Calculated properties

Formula & Space group & Case & Theory & Remark & Result & experiment \\
\hline
SbTe$_2$I & Pmma & neutral vacant iodine site ($\mathrm{Va_{I}}$), supercell size: 32 atoms & vdW-DF-C09 & doubtful & density of states N(E) averaged over approximately E$_F$ ± 0.4 eV 0.383 states/eV per atom & - \\
AgCuIn6 & C2/m & (110) surface, 3.9 Å film & DFT (PBEsol) & - & density of states N(E) averaged over approximately E$_F$ ± 0.2 eV 0.464 states/eV per atom & - \\
WSTe & P-3m1 & sheet, 2 layers & DFT (PBE) & - & IP 3.5 eV & - \\
(0 1 0) AgCu$_4$Al$_5$ surface & Cm & 8.2 Å thick film & PBEsol+D3(BJ) & - & vacuum work function 4.7 eV & - \\
GaAlSb2 & Cm & (010) surface, 11.0 Å film & DFT (PBEsol) & - & γ$_{surf}$ 0.4 J m⁻² & - \\
(0 1 0) FeNiB$_2$ surface & Amm2 & 4.4 Å thick film & DFT (PBE) & - & vacuum work function 4.7 eV & - \\
(11$\bar{2}$0) PdAu surface & R$\bar{3}$m & 10.1 Å thick film & DFT (PBE) & - & average nearest-neighbor distance 2.793 Å; geometric slab thickness excluding atomic radii 8.546 Å; shortest nearest-neighbor distance 2.748 Å & - \\
cuprous oxide & Pn$\bar{3}$m & - & DFT (PBE) & - & computed smallest valence-to-conduction band gap at the same k-point 0.489 eV & band gap 2.0 eV (cuprite) \\
(11$\bar{2}$0) AsP surface & R3m & 5.4 Å thick film & SevenNet-l3i5 (machine-learned potential) & - & γ$_{surf}$ 0.6 J m⁻² & - \\
Cd$_2$HgZn$_3$Se$_3$Te$_3$ & P31m & - & PBE0 & doubtful: it includes the strain energy of another functional's geometry & enthalpy of mixing ΔH$_{mix}$ from the P3m1 end members HgZnSeTe and CdZnSeTe 0.071 meV/atom & - \\
(1 1 0) LaAg$_2$ surface & Imma & 4.0 Å thick film & DFT (PBEsol) & - & average nearest-neighbor distance 2.860 Å; geometric slab thickness excluding atomic radii 3.035 Å; shortest nearest-neighbor distance 2.837 Å & - \\
CaCoSi$_2$O$_6$ pyroxene & - & - & DFT (PBEsol) & - & unit cell dimension a 9.865 Å; length of lattice vector b 8.833 Å; lattice parameter c 5.181 Å; mass per unit volume 3.833 g cm⁻³; average nearest-neighbor distance 1.734 Å; conventional unit-cell parameter β 105.4 degrees & a = 9.806, b = 8.952, c = 5.245 Å (powder X-ray diffraction, on the paper's own axes) \\
(1 0 0) ordered Al$_{0.5}$Ga$_{0.5}$As surface & P$\bar{4}$m2 & 10.2 Å thick film & PET-OMAD-S (machine-learned potential) & - & γ$_{surf}$ 0.7 J m⁻² & - \\
(1 1 0) CaF2-type cobalt disilicide surface & - & 9.4 Å thick film & revPBE & - & density of states N(E) averaged over approximately E$_F$ ± 0.2 eV 0.563 states/eV per atom & - \\
Si2CGe & P3m1 & (11-20) surface, 8.5 Å film & DFT (PBEsol) & - & vacuum work function 4.4 eV & - \\
stishovite (SiO2) & P42/mnm & (001) surface, 12.1 Å film & rigid-ion Morse (force field) & - & γ$_{surf}$ 2.4 J m⁻² & SiO2 (phase not stated): mean surface energy 0.287 J/m² (surface free energy in vacuo) \\
ordered Cs$_{0.5}$Li$_{0.5}$Br & P4/nmm & - & PET-OMat-S (machine-learned potential) & - & volume 35 Å^3/atom & - \\
S & P3221 & Sb substituting for S, 1 in 27 & DFT (PBE) & - & cell spin magnetic moment 1 μB; maximum site-projected spin moment 0.288 μB & - \\
(0 0 1) Ti$_2$Ag surface & I4/mmm & 11.9 Å thick film & r2SCAN+rVV10 & doubtful: it includes the strain energy of another functional's geometry & γ$_{surf}$ 3.2 J m⁻² & - \\
α-quartz germanium dioxide & - & - & RPBE & - & computed E$_g$ 3.2 eV & band gap 6.6 eV (hexagonal, quartz type) \\
(1 1 0) RuFe$_2$Ni surface & P4/mmm & 4.2 Å thick film & DFT (PBE) & - & density of states N(E) averaged over approximately E$_F$ ± 0.2 eV 1.498 states/eV per atom; spin polarisation of the electronic states near the Fermi level -13.20 %; maximum site-projected spin moment 2.759 μB & - \\
magnesium orthogermanate & Fd$\bar{3}$m & neutral vacant germanium site ($\mathrm{Va_{Ge}}$), supercell size: 28 atoms & DFT-LDA & doubtful: the cell, or its vacuum, may be too small for this result & maximum site-projected spin moment 0.745 μB & - \\
(0001) FeCo$_2$ surface & P$\bar{3}$m1 & 6.2 Å thick film & DFT-LDA & doubtful: it includes the strain energy of another functional's geometry & γ$_{surf}$ 3.3 J m⁻² & - \\
ordered HgSe$_{0.8}$Te$_{0.2}$ & I$\bar{4}$m2 & - & Stillinger-Weber (force field) & - & Hill-averaged shear modulus G$_H$ 17.22 GPa; Young's modulus (Voigt–Reuss–Hill average) 46.23 GPa; C11 72.14 GPa; C12 32.71 GPa; C13 40.80 GPa; C33 67.12 GPa & - \\